SCAN run on MnPtSb (F-43m) finished: spin polarisation near the Fermi level = 38.26 %, maximum local spin moment = 4.064 μB; vs expt.: ordered moment = 4.02 μB (for Mn, XMCD sum rules)
GGA-PBE run on Ti2RuFeO6 (R3) finished: spin polarisation near the Fermi level = -99.28 %, maximum local spin moment = 3.337 μB
r2SCAN+rVV10 run on Co4FePt3 (I4/mmm), +1% biaxial strain in the (001) plane (remark: doubtful) finished: spin polarisation near the Fermi level = -70.74 %
GGA-PBE run on BaSr2Ru3O9 (P4/mmm) finished: spin polarisation near the Fermi level = -6.29 %
GGA-PBEsol run on full-Heusler MnCo2Ge finished: spin polarisation near the Fermi level = 96.83 %, free-carrier plasma energy averaged over all directions = 4.619 eV, direction-averaged ρλ = 12.92 10⁻¹⁶ Ω m²
GGA-PBE run on Fe4Co (R-3m) finished: spin polarisation near the Fermi level = -5.96 %, maximum local spin moment = 2.585 μB
GGA-PBEsol run on HfRuTi2O8 (P2) (remark: doubtful: the average over energy may be far from the value at the Fermi level itself, and can even change the other way) finished: spin polarisation near the Fermi level = -71.36 %
GGA-PBE run on MgNiFe4O8 (R3m), +1.12% shear strain between [11-20] and [0001] finished: spin polarisation near the Fermi level = -12.44 %, maximum local spin moment = 3.856 μB, τ = 0.525 GPa
SCAN run on WReS2Se2 (P-6m2), at 2 GPa finished: spin polarisation near the Fermi level = 53.07 %, maximum local spin moment = 0.537 μB
GGA-PBE run on cubic Mo4GaSe8, +1.6% biaxial strain in the (001) plane (remark: doubtful: the smearing may have much effect on the result) finished: spin polarisation near the Fermi level = -29.72 %, maximum local spin moment = 0.236 μB
PBE+D3(BJ) run on GaVO2Se2 (P-6m2) finished: spin polarisation near the Fermi level = -45.53 %, maximum local spin moment = 0.415 μB
GGA-PBEsol run on Fe2PdNi (P4/mmm), on the lattice of Fe2CoNi finished: spin polarisation near the Fermi level = -63.60 %
GGA-PBE run on Mn2PAs (Pmn21), +1.5% biaxial strain in the (001) plane finished: spin polarisation near the Fermi level = -39.22 %, maximum local spin moment = 1.784 μB
GGA-PBE run on Fe2CoPd (P4/mmm), on the lattice of Fe2CoNi (remark: doubtful) finished: spin polarisation near the Fermi level = -9.93 %
GGA-PBE run on CuBr2, 2D sheet finished: spin polarisation near the Fermi level = -25.72 %, maximum local spin moment = 0.365 μB
GGA-PBEsol run on RhCo (Pm-3m) finished: spin polarisation near the Fermi level = -57.00 %